Simulation summary

## La₂AgIn₃ (space group #156), at 6 GPa
DFT-r2SCAN results
density of states within about 0.2 eV of the Fermi energy: 0.173 states/eV per atom

## HfTaNb (space group #156)
DFT-PBEsol results
formation energy: 0.06 eV/atom

## ordered Rb₀.₅Na₀.₅LiSe (space group #99)
DFT-PBEsol results
mean atomic volume: 23.9 Å^3/atom

## Au₃NbTe₄ (space group #215), -3% biaxial strain in the (110) plane, other dimensions held
DFT-PBEsol results
softest optical mode frequency at q = 0 (negative if unstable): 33.82 cm^-1

## CaRhZn (space group Imma)
PET-OMAD-S (machine-learned potential) results
mean atomic volume: 17.5 Å^3/atom

## Ta₂TiC₃ (space group #129)
DFT-r2SCAN results
mean atomic volume: 10.8 Å^3/atom

## Fe₄Ir (space group #87)
DFT-HSE06 results
density of states within about 0.2 eV of the Fermi energy: 0.349 states/eV per atom
spin polarisation near the Fermi level: -36.05 %
largest atomic spin magnetic moment: 3.211 μB

## CsRb₂AuF₄ (space group #44)
SG4 results
remark: doubtful
direction-averaged optical dielectric constant: 2.732
static refractive index n(0) averaged over directions: 1.653

## LaYO₂ (space group #166)
WC results
remark: doubtful: it includes the strain energy of another functional's geometry
formation energy: -2.98 eV/atom

## gamma-GaSe (space group #160), +1.6% uniaxial strain along [11-20]
r2SCAN+D3(BJ) results
remark: without LO-TO splitting
highest Γ-point phonon frequency: 308 cm^-1
experiment: unstrained GaSe (γ, R3m): highest zone-centre phonon = 307.4 cm⁻¹ (single crystal, 298 K, A1 mode, Raman scattering)

## BaCu₂GaS₄ (space group #121)
DFT-PBEsol results
remark: doubtful
ρ(300 K): 145.9 μΩ cm

## GaAl₂BN₄ (space group #82)
DFT-PBEsol results
static dielectric constant ε0: 9.6

## RuCoNiAl₃ (space group #156)
DFT (LDA) results
density of states within about 0.2 eV of the Fermi energy: 0.449 states/eV per atom

## GdVO₄ (space group #125), -2% uniaxial strain along [110]
DFT-HSE06 results
remark: without LO-TO splitting
highest Γ-point phonon frequency: 852 cm^-1
experiment: unstrained GdVO4 (I41/a): highest zone-centre phonon = 830 cm⁻¹ (Raman)

## SrHfIrAl (space group #216)
DFT-PBEsol results
single-crystal elastic constant C44: 26.98 GPa
median optical transition energy: 2.165 eV
Poisson's ratio (Voigt–Reuss–Hill average): 0.373
isotropic aggregate VP: 3.901 km/s
transverse acoustic velocity vT in polycrystalline form: 1.753 km/s
Debye temperature (elastic): 221.7 K

## NaAu3ZrSe4 (space group P-43m)
WC results
compression modulus: 43 GPa

## Sc₃N₂ (space group #12)
DFT-PBEsol results
mean atomic volume: 13.8 Å^3/atom

## LaAlTa₂O₈ (space group #44)
MS1 results
direction-averaged hole mass mh (harmonic mean): 1.273 m₀

## Na₂LiRhH₆ (space group #164), -1.6% biaxial strain in the (0001) plane
DFT-HSE06 results
computed band-gap energy: 3.89 eV

## MoRuNi₂ (space group #119)
DFT-r2SCAN results
ρ(300 K): 23.1 μΩ cm

## CdZn₆S₇ (space group #160), +3.6% shear strain between [11-20] and [0001]
DFT-PBEsol results
remark: without LO-TO splitting
highest Γ-point phonon frequency: 344 cm^-1

## ZnAgVO4 (space group I-4)
DFT-HSE06 results
computed min. direct gap: 4.075 eV
direction-averaged hole mass mh (harmonic mean): 1.954 m₀

## CaLaPt (space group Cmcm)
DFT-HSE06 results
density of states within about 0.2 eV of the Fermi energy: 0.637 states/eV per atom

## SrLaCu₄Si₄ (space group #65)
PET-OMAD-S (machine-learned potential) results
isotropic shear modulus μ (Hill approximation): 62.80 GPa
E_VRH: 154.8 GPa
maximum phonon frequency at Γ (simulation cell): 359.7 cm^-1
mixing energy relative to SrCu₂Si₂ and LaCu₂Si₂ in the I4/mmm structure: -3.428 meV atom⁻¹
Poisson's ratio (Voigt–Reuss–Hill average): 0.233
isotropic aggregate VP: 5.519 km/s

## AlBNAs (space group Amm2)
rev-vdW-DF2 results
isotropic shear modulus μ (Hill approximation): 29.96 GPa
E_VRH: 80.79 GPa
Poisson's ratio (Voigt–Reuss–Hill average): 0.348
isotropic aggregate VP: 6.353 km/s
transverse acoustic velocity vT in polycrystalline form: 3.065 km/s

## CsTlO₂ (space group #160)
DFT-PBEsol results
softest optical mode frequency at q = 0 (negative if unstable): 50.83 cm^-1

## TiCoGe (space group #189), +3.6% biaxial strain in the (0001) plane, other dimensions held
DFT-PBEsol results
mean nearest-neighbor separation: 2.494 Å
shortest Ti–neighbor distance in the first coordination shell: 2.643 Å
longest Ti bond length in the first coordination shell: 3.253 Å

## ordered Cd₀.₈Hg₀.₂S₀.₈Se₀.₂ (space group #160)
HISS results
computed band-gap energy: 1.38 eV

## AlP (space group #136)
DFT-HSE06 results
lattice constant a: 6.646 Å
unit cell dimension c: 3.894 Å
ρ: 2.238 g/cm3
mean nearest-neighbor separation: 2.355 Å
experiment: AlP (cubic, F-43m): density = 2.4 g/cm³ (300 K)

## TiAgZnSn (space group #99)
DFT-HSE06 results
density of states within about 0.2 eV of the Fermi energy: 0.418 states/eV per atom
Fermi-surface average of vF: 4.477 10⁵ m/s

## Hf₂TiRu₃Fe₃Si₃ (space group #44)
DFT-PBEsol results
softest optical mode frequency at q = 0 (negative if unstable): 118.7 cm^-1

## V₂Mo₃ (space group #166)
vdW-DF-cx results
density of states within about 0.2 eV of the Fermi energy: 0.613 states/eV per atom